Computed values

With r²SCAN, we obtain for Rh incorporated on the Ag sublattice in chalcopyrite AgInS2 in I-42d, tetragonal (25% Rh doping) a lattice constant a of 5.880 Å, a lattice constant c of 11.15 Å, a mean distance from the doped site to its 4 nearest neighbours of 2.427 Å and a change in volume per atom of -2.216 %. With r²SCAN, we obtain for Ba4GaTaO8 in Cmmm a lattice constant a of 5.760 Å, a lattice constant b of 13.25 Å and a lattice constant c of 5.750 Å. Calculations on Sc incorporated on the Sn sublattice in Cu2HgSnTe4 in I-42m, tetragonal (1 in every 4 substituted) with r²SCAN yield a lattice constant a of 6.219 Å, a lattice constant c of 12.49 Å, a mean distance from the doped site to its 4 nearest neighbours of 2.795 Å and a change in volume per atom of -0.304 %. With r²SCAN, we obtain for Se incorporated on the P sublattice (next to 2 Ga and 2 In) in In3Ga5P2Sb6 in Pmm2, orthorhombic (1 in every 4 substituted) a lattice constant a of 4.389 Å, a lattice constant b of 4.351 Å, a lattice constant c of 24.45 Å, a mean distance from the doped site to its 4 nearest neighbours of 2.700 Å and a change in volume per atom of 1.537 %. Calculations on Ru incorporated on the Fe sublattice in Fe2CoNi4 in I4/mmm, tetragonal (10% Ru doping) with GGA-PBEsol yield a lattice constant a of 2.465 Å, a lattice constant c of 24.48 Å, a mean distance from the doped site to its 12 nearest neighbours of 2.489 Å and a change in volume per atom of 0.383 %. With r²SCAN, we obtain for Li incorporated on the Ag sublattice in WPt6Ag in P4/mmm, tetragonal (1 in every 4 substituted) a lattice constant a of 3.970 Å, a lattice constant c of 7.755 Å, a mean distance from the doped site to its 12 nearest neighbours of 2.783 Å and a change in volume per atom of -0.992 %. Calculations on Se on a lattice site (site 1 of 3) in open-framework Si (Si24) in Cmcm, orthorhombic (1 in every 36 substituted) with r²SCAN yield a lattice constant a of 3.873 Å, a lattice constant b of 10.74 Å, a lattice constant c of 12.60 Å, a mean distance from the doped site to its 4 nearest neighbours of 2.544 Å and a change in volume per atom of 0.713 %. With r²SCAN, we obtain for VPt4Pd2 in C2/m, monoclinic a lattice constant a of 8.736 Å, a lattice constant b of 3.872 Å and a lattice constant c of 6.173 Å. With GGA-PBEsol, we obtain for a slab model of the (100) surface of YMnFeGe2 (around 8 Å in thickness) a lattice constant a of 3.886 Å, a lattice constant b of 10.48 Å, a mean distance to the nearest neighbour of 2.465 Å and a height between the outermost atoms of 6.242 Å. Calculations on Mg4La2RhAg in Amm2, orthorhombic with r²SCAN yield a lattice constant a of 8.213 Å, a lattice constant b of 4.529 Å and a lattice constant c of 10.45 Å. Calculations on Ti15Te11Br in Cm, monoclinic with r²SCAN yield a lattice constant a of 14.37 Å, a lattice constant b of 11.21 Å and a lattice constant c of 10.13 Å. With r²SCAN, we obtain for Ba2Sr3Ga5Sn in P-6m2, hexagonal a lattice constant a of 5.858 Å and a lattice constant c of 10.70 Å. With r²SCAN, we obtain for HfTi2C2N in P3m1, trigonal a lattice constant a of 3.123 Å, a lattice constant c of 7.613 Å, a density of 8.062 g/cm³, a mean distance to the nearest neighbour of 2.186 Å and a shortest distance between two atoms of 2.139 Å. Calculations on Y6BSe3S2 in C2/m, monoclinic with r²SCAN yield a lattice constant a of 6.863 Å, a lattice constant b of 11.88 Å, a lattice constant c of 6.984 Å, a density of 5.217 g/cm³, a mean distance to the nearest neighbour of 2.696 Å and a β of the conventional cell of 109.0 °. With r²SCAN, we obtain for Y2Sc3InN6 in Pmmm, orthorhombic a lattice constant a of 3.300 Å, a lattice constant b of 4.667 Å and a lattice constant c of 9.921 Å. Calculations on a slab model of the (11-20) surface of NiCuAl3 (around 8 Å in thickness) with GGA-PBEsol yield a lattice constant a of 4.793 Å, a lattice constant b of 10.24 Å, a mean distance to the nearest neighbour of 2.434 Å and a height between the outermost atoms of 7.028 Å. With r²SCAN, we obtain for Hg incorporated on the Al sublattice (next to 6 Al and 6 Co) in Co2Al5 in P63/mmc, hexagonal (1 in every 20 substituted) a lattice constant a of 7.681 Å, a lattice constant c of 7.566 Å, a mean distance from the doped site to its 12 nearest neighbours of 2.650 Å and a change in volume per atom of 2.440 %. With r²SCAN, we obtain for CeNi2Al3 in P6/mmm, hexagonal a lattice constant a of 5.251 Å and a lattice constant c of 4.022 Å. Experiment gives it a = 5.329, c = 4.052 Å (polycrystal, powder X-ray diffraction). Calculations on Br incorporated on the S sublattice (site 2 of 6) in Hg2Zn5S6Te in R3m, rhombohedral (1 in every 18 substituted) with r²SCAN yield a lattice constant a of 3.979 Å, a lattice constant c of 70.23 Å, a mean distance from the doped site to its 4 nearest neighbours of 2.951 Å and a change in volume per atom of 1.706 %. Calculations on Na incorporated on the Ca sublattice (next to 8 Ge and 4 Pt) in Ca2PtGe3 in P6/mmm, hexagonal (1 in every 8 substituted) with r²SCAN yield a lattice constant a of 8.438 Å, a lattice constant c of 4.252 Å, a mean distance from the doped site to its 12 nearest neighbours of 3.233 Å and a change in volume per atom of 0.352 %. With GGA-PBEsol, we obtain for a slab model of the (110) surface of Ti2MoMn3 (around 8 Å in thickness) a lattice constant a of 4.162 Å, a lattice constant b of 8.834 Å, a mean distance to the nearest neighbour of 2.491 Å and a height between the outermost atoms of 6.336 Å. With r²SCAN, we obtain for Mg2In3MnS8 in R-3m, rhombohedral a lattice constant a of 7.586 Å and a lattice constant c of 18.33 Å. Calculations on RhNiP in P4/nmm, tetragonal with r²SCAN yield a lattice constant a of 3.491 Å and a lattice constant c of 5.831 Å. Calculations on Y incorporated on the Sr sublattice (site 3 of 3) in delta-SrSiO3 (1 in every 6 substituted) with r²SCAN yield a lattice constant a of 6.958 Å, a lattice constant b of 6.962 Å, a lattice constant c of 9.661 Å, a mean distance from the doped site to its 6 nearest neighbours of 2.410 Å and a change in volume per atom of -0.706 %. Calculations on V3Zn2N in P4132 with r²SCAN yield a lattice constant a of 6.521 Å. With r²SCAN, we obtain for C15 TiCo2 (remark: doubtful) a lattice constant a of 6.684 Å, a density of 7.372 g/cm³, a mean distance to the nearest neighbour of 2.499 Å and a mean distance from Co to its 6 nearest neighbours of 2.363 Å. As measured, it has a = 6.7 Å (α cF24). With r²SCAN, we obtain for Ba2IrAgC in P4/mmm, tetragonal a lattice constant a of 5.874 Å and a lattice constant c of 3.867 Å. Calculations on V substituting for Zr in Ba2ZrPdO6 in Fm-3m (1 in 4) with r²SCAN yield a lattice constant a of 8.150 Å, a mean distance from the doped site to its 6 nearest neighbours of 1.918 Å and a change in volume per atom of -1.469 %. Calculations on Au incorporated on the Ni sublattice (site 1 of 2) in Co7PdNi2 in P3m1, trigonal (12.5% Au doping) with r²SCAN yield a lattice constant a of 2.531 Å, a lattice constant c of 20.50 Å, a mean distance from the doped site to its 12 nearest neighbours of 2.559 Å and a change in volume per atom of 1.688 %. Calculations on Li2Ba2PSb in P-6m2, hexagonal with HSE yield a lattice constant a of 4.705 Å, a lattice constant c of 8.929 Å, a density of 4.281 g/cm³, a mean distance to the nearest neighbour of 2.958 Å and a shortest distance between two atoms of 2.716 Å. Calculations on SrLaAgSe3 in C2/m, monoclinic with r²SCAN yield a lattice constant a of 18.83 Å, a lattice constant b of 4.254 Å and a lattice constant c of 8.712 Å. Calculations on Fe incorporated on the Mn sublattice in MnIr3 in I4/mmm, tetragonal (1 in every 8 substituted) with r²SCAN yield a lattice constant a of 3.816 Å, a lattice constant c of 7.651 Å, a mean distance from the doped site to its 12 nearest neighbours of 2.692 Å and a change in volume per atom of -0.160 %.